DFT results

Crystal & Space group & Case & Theory & Remark & Result & experimental value \\
\hline
MgLaGa₂Al & I4̄m2 & (100) face, 10.8 Å thick layer & DFT (LDA) & doubtful & density of states within about 0.2 eV of the Fermi level 0.393 states/eV per atom & - \\
YZn2Al2 & I4/mmm & - & DFT-HSE06 & - & elastic constant C33 138.8 GPa; elastic constant C44 63.27 GPa; Poisson's ratio (Hill average) 0.226 & - \\
La₂Rh₃Zn & R3̄m & neutral Rh vacancy defect (Vac(Rh)), 24-atom supercell, referenced to the pure elements & r2SCAN+SOC & - & formation energy 1.84 eV & - \\
SnPt2SSe5 & P3m1 & neutral Se-on-Pt antisite (next to 6 Se), 36-atom cell, from the pure elements & rVV10 & - & formation energy 1.58 eV & - \\
La₂Au₂Ga & P4/mbm & - & DFT-r2SCAN & - & density of states within about 0.4 eV of the Fermi level 0.666 states/eV per atom & - \\
La₂HfRh₄Ge₃ & P4̄m2 & neutral Hf-on-Rh antisite (Hf(Rh)) (site 2 of 3), 30 atoms/cell & optB88-vdW & - & density of states within about 0.4 eV of the Fermi level 0.644 states/eV per atom & - \\
ordered W₀.₆₂₅Mo₀.₃₇₅ & R32 & (101̄0) face, 10.2 Å thick layer & optB88-vdW & - & work function 4.02 eV & - \\
KTlSe2 & I4/mcm & neutral Ne interstitial, 32-atom cell & DFT-HSE06 & - & calculated widest gap near the Fermi level 1.834 eV; calculated gap between filled and empty levels 1.834 eV & - \\
Mg₂Ni₄C & I4₁/amd & (001) face, 11.2 Å thick layer & BLYP & - & work function 3.08 eV & - \\
HoCu2In & Fm-3m & - & DFT-PBEsol & - & lattice constant a 6.536 Å; density 9.677 g/cm³; mean distance to the nearest neighbour 2.830 Å; shortest distance between two atoms 2.830 Å & a = 6.576 Å (diffraction) \\
In₄AlN₃P₂ & R3m & (112̄0) face, 7.3 Å thick layer & HISS+SOC & doubtful: this k-mesh is coarse for a metal & ionization potential 5.75 eV & - \\
LiScPdSn & F4̄3m & - & DFT-PBEsol & without LO-TO splitting & highest zone-center phonon 371 cm-1 & - \\